1. Na₄ZnP₂ (R3̄m): r²SCAN volume 24.7 Å³ per atom
2. BaYCuTe₃ (Cmcm): WC volume 30.0 Å³ per atom [expt.: volume 30.44 Å³/atom (diffraction)]